First-principles data

Within r2SCAN+D3(BJ), Janus SnSSe is found to have an elastic stiffness constant C33 of 28.35 GPa and an elastic stiffness constant C44 of 9.32 GPa. Within PBE+D3(BJ), hexagonal NbSeTe [P6₃mc] is found to have an elastic stiffness constant C33 of 75.52 GPa, an elastic stiffness constant C44 of 9.01 GPa and a VRH Poisson's ratio of 0.285. gamma-InSe was studied in PBEsol+D3(BJ), where its elastic stiffness constant C33 equals 50.15 GPa, its elastic stiffness constant C44 equals 14.12 GPa and its VRH Poisson's ratio equals 0.285. Experimentally, it has a C33 of 36 GPa. Within RPBE, tetragonal Cs₂BrI [P4/mmm] is found to have an elastic stiffness constant C33 of 19.27 GPa and an elastic stiffness constant C44 of 0.51 GPa. tetragonal SnSiC₂ [I-42d] was studied in DFT (PBE), where its elastic stiffness constant C33 equals 272.6 GPa, its elastic stiffness constant C44 equals 166.8 GPa, its VRH Poisson's ratio equals 0.195, its Vickers hardness predicted by an empirical model equals 19.10 GPa, its longitudinal acoustic velocity (polycrystalline average) equals 7.853 km s⁻¹ and its polycrystalline transverse sound velocity equals 4.835 km s⁻¹. Within DFT (PBE), trigonal GaAlAs₂ [P3m1] is found to have an elastic stiffness constant C33 of 140.3 GPa, an elastic stiffness constant C44 of 32.01 GPa, a VRH Poisson's ratio of 0.246, a Vickers hardness predicted by an empirical model of 5.928 GPa, a longitudinal acoustic velocity (polycrystalline average) of 5.189 km s⁻¹ and a polycrystalline transverse sound velocity of 3.011 km s⁻¹. tetragonal Ba₂ZrPbO₆ [P4/mmm] was studied in DFT (PBEsol), where its elastic stiffness constant C33 equals 271.5 GPa, its elastic stiffness constant C44 equals 71.13 GPa, its VRH Poisson's ratio equals 0.257, its longitudinal acoustic velocity (polycrystalline average) equals 5.831 km s⁻¹, its polycrystalline transverse sound velocity equals 3.333 km s⁻¹ and its θD from elastic constants equals 446.3 K. Ge5SiN8 [I-4] was studied in DFT (PBE), where its elastic stiffness constant C33 equals 280.1 GPa, its elastic stiffness constant C44 equals 152.3 GPa, its VRH Poisson's ratio equals 0.267, its Vickers hardness predicted by an empirical model equals 16.05 GPa, its longitudinal acoustic velocity (polycrystalline average) equals 7.955 km s⁻¹ and its polycrystalline transverse sound velocity equals 4.486 km s⁻¹. Within DFT (PBEsol), tetragonal Li₂Cu₂SeTe [P4mm] is found to have an elastic stiffness constant C33 of 72.29 GPa, an elastic stiffness constant C44 of 20.14 GPa, a VRH Poisson's ratio of 0.316, a longitudinal acoustic velocity (polycrystalline average) of 3.676 km s⁻¹, a polycrystalline transverse sound velocity of 1.908 km s⁻¹ and a θD from elastic constants of 247.6 K. tetragonal LaOCl was studied in DFT (PBEsol), where its elastic stiffness constant C33 equals 107.2 GPa, its elastic stiffness constant C44 equals 32.73 GPa, its VRH Poisson's ratio equals 0.293, its longitudinal acoustic velocity (polycrystalline average) equals 4.925 km s⁻¹, its polycrystalline transverse sound velocity equals 2.663 km s⁻¹ and its θD from elastic constants equals 330.3 K. Within DFT-LDA, hexagonal SiC [P-6m2] is found to have an elastic stiffness constant C33 of 559.6 GPa and an elastic stiffness constant C44 of 113.0 GPa. trigonal GaB₅P₃As₃ [P3m1] was studied in DFT (PBEsol), where its elastic stiffness constant C33 equals 331.7 GPa, its elastic stiffness constant C44 equals 83.06 GPa, its VRH Poisson's ratio equals 0.219, its Vickers hardness predicted by an empirical model equals 13.63 GPa, its longitudinal acoustic velocity (polycrystalline average) equals 7.512 km s⁻¹ and its polycrystalline transverse sound velocity equals 4.508 km s⁻¹.